Simulation summary

Experiment gives Ga0.75Al0.25As (alloy, F-43m) a band gap of 1.81 eV (film, 300 K, direct, reflectivity). Within HSE06, a neutral V$_{\mathrm{Ga}}$ center (site 6 of 6) in ordered Ga$_{0.75}$Al$_{0.25}$As (space group R3m) (48-atom cell) is found to have a calculated widest DOS gap near the Fermi level E$_F$ of 0.603 eV and a calculated HOMO-LUMO gap of 0.000 eV. Si substituting for P (next to 4 In) in In4GaP4As (space group I-4m2) (1 in 12) was studied in r2SCAN, where its cell length a equals 4.124 Å, its unit-cell edge length c equals 29.67 Å, its average bond length at the dopant site (4 nearest neighbors) equals 2.553 Å and its relative change in volume per atom equals 0.495 %. A (100) slab of Zr$_2$FeSi$_2$ (zirconium iron silicide) (space group P4/mbm) (6.1 Å film) was studied in r2SCAN, where its calculated energy gap equals 0.00 eV. Within r2SCAN, Cl1 In1 Sb2 Se4 (space group P$\bar{1}$) is found to have an electron effective mass of 0.28 m₀. The (11-20) surface of NaLi2LaP2 (space group P-3m1) (6.4 Å film) was studied in r2SCAN, where its electron affinity (EA) equals 2.75 eV. Within r2SCAN, Au substituting for Ag (14-fold site) in Sc4ZrAg3 (space group P4/mmm) (1 in 12) is found to have a cell length a of 3.315 Å, a unit-cell edge length c of 15.19 Å, an average bond length at the dopant site (14 nearest neighbors) of 3.140 Å and a relative change in volume per atom of -0.181 %. A neutral Se$_{\mathrm{S}}$ center (site 1 of 4) in ordered CdS$_{0.5}$Se$_{0.5}$ (space group R3m) (48-atom cell) was studied in LC-ωPBE, where its calculated widest DOS gap near the Fermi level E$_F$ equals 6.205 eV and its calculated HOMO-LUMO gap equals 6.205 eV. Ta$_4$V$_4$Fe$_3$Co intermetallic (space group P4/nbm) was studied in r2SCAN+rVV10, where its DOS within ~0.4 eV of E$_F$ equals 1.143 states/eV per atom and its TaVCo–TaVFe mixing energy (P4/nbm endmembers as reference) equals -1.569 meV per atom. When CuWO4 (P-1) is measured, the ordered moment is 0.67 μB (for Cu). triclinic CuWO$_4$ was studied in r2SCAN (remark: not the ground state), where its DOS within ~0.4 eV of E$_F$ equals 0.032 states/eV per atom, its spin polarization P close to the Fermi level equals -37.42 % and its largest local spin magnetic moment μ$_{spin}$ equals 0.681 Bohr magnetons. A (100) slab of Ni$_2$SnSb (nickel tin antimonide) (space group Pbcm) (7.9 Å film) was studied in PBEsol, where its work function φ equals 4.63 eV. Li2S (space group P63/mmc) was studied in HSE06@PBE, where its calculated lowest direct bandgap equals 4.642 eV. Within PBEsol+SOC, MnPt$_5$ intermetallic (space group C2/m) (remark: not the ground state) is found to have a calculated energy gap of 0.00 eV.